DFT results

rutile vanadium dioxide(100) surface (space group P42/mnm), film 11.5 angstroms in thickness by PBE+U => work function 5.97 eV; vs experimental value: VO2 (P21/c): work function 4.81 eV
Ga2NAs(11-20) surface (space group P3m1), film 7.3 angstroms in thickness by DFT-PBE => electron affinity 4.42 eV
hcp palladium(10-10) surface (space group P63/mmc), film 4.8 angstroms in thickness by BLYP => work function 4.96 eV; vs experimental value: Pd (fcc, Fm-3m): work function 4.97 eV (photoelectric)
Ag3In (space group P-3m1), (10-10) surface, 10.4 Å film by DFT (LDA) => surface energy 0.79 J/m2
AuInTe2 (space group R3m) by PET-OMat-S (machine-learned potential) => lowest optical phonon at the zone centre (negative if imaginary) 27.66 cm⁻¹
chromium tetraboride (space group Immm) by DFT-PBEsol => energy of formation -0.35 eV/atom
hafnium cobalt iridium silicide HfCoIrSi2 (space group Cmme), (110) face, film 9.5 angstroms in thickness by DFT-r2SCAN (remark: doubtful) => work function 4.74 eV
lanthanum iridium silicide LaIr2Si2 (space group P4/nmm), (100) face, film 4.2 angstroms in thickness by DFT-PBEsol => mean distance to the nearest neighbour 2.473 Å, distance between the film's outermost nuclei 2.259 Å, shortest distance between two atoms 2.341 Å
WSO6 (space group R-3) by GW (G0W0 from PBE) => calculated band gap 2.93 eV
Au4Ag (space group C2/m), (001) surface, 18.4 Å film by DFT-PBEsol => density of states within about 0.2 eV of the Fermi level 0.300 states/eV per atom
B20 ruthenium monosilicide by DFT-HSE06 (remark: doubtful: the step to a band edge, which was taken from another method's bands, may not hold here) => calculated band gap 0.68 eV; vs experimental value: band gap 0.26 eV (electrical transport)
Mo2SeTe3 (space group P3m1), Se(Mo)⁰ center (next to 3 Se and 3 Te), 24-site supercell, all Δμ = 0 relative to the elemental phases by DFT-PBE (remark: doubtful: it includes the strain energy of another functional's geometry) => defect formation energy 4.12 eV
barium sulphide (space group P63/mmc) by DFT-PBEsol => volume 31.8 Å³/atom; vs experimental value: BaS (Fm-3m): volume 32.58 Å³/atom (diffraction)
tantalum(IV) sulfide (space group R-3m), two-dimensional crystal, 4 layers thick by rev-vdW-DF2 => cleavage energy 0.55 J/m2
RuB2 (space group Pmmn), (100) surface, 5.7 Å film by DFT-PBEsol => surface energy 2.88 J/m2
TiNiSi2 (space group Pmn21), (100) surface, 3.8 Å film by DFT-PBE => surface energy 1.44 J/m2
Cs2Pb2ICl3Br2 (space group Fmmm) by HSE06@PBE => calculated band gap 2.11 eV
ZrScAg5Hg intermetallic (space group Amm2) by DFT-PBEsol => density of states within about 0.4 eV of the Fermi level 0.678 states/eV per atom, energy of mixing from ZrScHg6 and ZrScAg6 in the P-6m2 structure -13.83 meV/atom
calcium cadmium arsenide CaCd2As2 (space group P-3m1), (11-20) face, film 4.5 angstroms in thickness by PBE0@PBE => electron affinity 3.17 eV
Ga2AlPAs2 (space group Imm2), (010) surface, 5.9 Å film by DFT-PBEsol => ionization energy 5.40 eV
indium gallium aluminum phosphide InGaAlP3 (space group Cm) by DFT-PBE => volume 22.6 Å³/atom
scandium indium gallium nitride ScInGaN3 (space group Imm2), N(i)⁰ center, -2.4% equibiaxial strain parallel to (001) ({001} of the underlying tetragonal lattice), 30-atom simulation cell, pure elements as reservoirs by DFT-PBEsol => defect formation energy 1.95 eV
GeC3O8 (space group C2), Sb substituting for C (site 2 of 2), 1 in 6 by B3LYP => calculated widest gap near the Fermi level 2.557 eV, calculated gap between filled and empty levels 1.954 eV, net spin moment of the cell 1 μB, largest spin moment on one atom 0.240 μB
thallous oxide (space group R-3m), two-dimensional crystal, 1L nanosheet by r²SCAN+D3(BJ) => ionization energy 5.02 eV